DFT results

Compound, Space group, System, Method, Remark, Result, experiment
w-boron nitride, "P6_3mc, no. 186", -0.8% (11-20) biaxial strain, GLLB-SC, -, calculated band gap 7.64 eV, "unstrained BN (hexagonal, P63/mmc): band gap 6.4 eV (approximate)"
Pb3H5Br, "Cmc2_1, no. 36", pressure: 4.5 GPa, LDA, -, volume 14.5 Å³/atom, -
SiZr2GeO8, "P-4m2, no. 115", -, GGA-PBEsol, -, density 5.539 g/cm³; mean distance to the nearest neighbour 1.920 Å; lattice constant a 3.381 Å; lattice constant c 10.79 Å; mean distance from the Si site to its 4 nearest neighbours 1.852 Å, -
perovskite SrTaNO2, -, +3% (100) biaxial strain, GGA-PBE, -, calculated band gap 1.07 eV, "unstrained SrTaNO2 (perovskite, I4/mcm): band gap 2.2 eV"
MoPtNiAl3, "Amm2, no. 38", -, PET-OMat-S (machine-learned potential), -, shear modulus (Hill average) 73.16 GPa; Young's modulus (Hill average) 191.5 GPa; Poisson's ratio (Hill average) 0.309; longitudinal speed of sound in a polycrystal 5.584 km/s; transverse speed of sound in a polycrystal 2.935 km/s; elastic Debye temperature 405.1 K, -
NaCl-type lanthanum monophosphide, -, -2.4% (001) biaxial strain, PET-OMat-S (machine-learned potential), -, volume 26.6 Å³/atom, unstrained LaP (Fm-3m): volume 27.34 Å³/atom (diffraction)
cubic CaZrO3, Pm-3m, at 4.5 GPa, GGA-PBE, -, electron effective mass 0.50 m_e, -
Ni2In2Bi, "P3m1, no. 156", -, PET-OMat-S (machine-learned potential), -, elastic constant C44 4.76 GPa; Poisson's ratio (Hill average) 0.431; longitudinal speed of sound in a polycrystal 3.029 km/s; transverse speed of sound in a polycrystal 1.057 km/s; elastic Debye temperature 131.9 K, -
La2FeO4, Fmmm, -, MACE-MPA-0 (machine-learned potential), not the ground state; doubtful, bulk modulus 122 GPa, -
2H-tungsten(IV) selenide, -, -1% (0001) biaxial strain, LDA, -, volume 19.3 Å³/atom, unstrained WSe2 (P63/mmc): volume 20.15 Å³/atom (diffraction)
Zr4HfO10, "Immm, no. 71", -, r²SCAN, -, formation energy -3.70 eV/atom, -
calcium difluoride, "Fm-3m, no. 225", -, GGA-PBEsol, without LO-TO splitting, highest zone-center phonon 319 cm-1, "highest zone-centre phonon 323 cm⁻¹ (fluorite, single crystal, 300 K, Raman spectroscopy)"
CSi2O6, "C2, no. 5", -, GGA-PBE, -, transverse speed of sound in a polycrystal 4.742 km/s; elastic Debye temperature 706.0 K, -
cubic gallium monophosphide, -, -, mBJ, -, electron effective mass 0.34 m_e, electron mass 0.35 m_e (298 K)
ZrTi3Si4, "Pmmm, no. 47", -, LDA, doubtful: it includes the strain energy of another functional's geometry, formation energy -0.62 eV/atom, -
Ga2ScAlO6, P1, +0.5% biaxial strain in the (100) plane, GGA-PBEsol, -, electron effective mass 0.34 m_e, -
cadmium metatitanate, "R-3, no. 148", in the unit cell of MgTiO3, GGA-PBE, -, mean distance to the nearest neighbour 1.900 Å; mean distance from the Cd site to its 6 nearest neighbours 2.221 Å, -
carborundum, "P3m1, no. 156", +1.5% (0001) biaxial strain, GGA-PBE, -, lattice constant a 3.141 Å; lattice constant c 12.62 Å; density 3.087 g/cm³; mean distance to the nearest neighbour 1.903 Å; shortest distance from Si to its first shell of neighbours 1.901 Å; longest distance from Si to its first shell of neighbours 1.918 Å, "unstrained SiC (4-layer polytype, P63mc): density 3.2 g/cm³ (ceramic, sintered, mixed 4H/6H, powder with 1.69 wt% O)"
B20 CoSi, P213, "+3% biaxial strain in the (001) plane, other dimensions held", PET-MAD-S 1.6 (machine-learned potential), -, "energy relative to the unstrained cell 26.64 meV/atom; mean in-plane stress, positive in tension 12.46 GPa", -
GaAlO3, "Cm, no. 8", uniaxially strained by +1.6% along [001], GGA-PBEsol, -, longest distance from Ga to its first shell of neighbours 2.051 Å; mean transverse strain -0.540 %, -
Hf2TiGeO8, "Cm, no. 8", "(001) biaxial strain, ε∥ = +1%, ε⊥ = 0", r²SCAN, -, calculated smallest direct gap 3.379 eV, -
Cd2STe, Cm, +2% biaxial strain in the (010) plane, GGA-PBEsol, -, "energy relative to the unstrained cell 4.990 meV/atom; mean in-plane stress, positive in tension 1.496 GPa", -
Mg3ZnO4, Pm-3m, -, r²SCAN, doubtful: it includes the strain energy of another functional's geometry, formation energy -2.67 eV/atom, -
A15 Mo3Pt, "Pm-3n, no. 223", +2% (111) biaxial strain, GGA-PBEsol, "doubtful: the average over energy may be far from the value at the Fermi level itself, and can even change the other way", density of states within about 0.2 eV of the Fermi level 1.063 states/eV per atom, -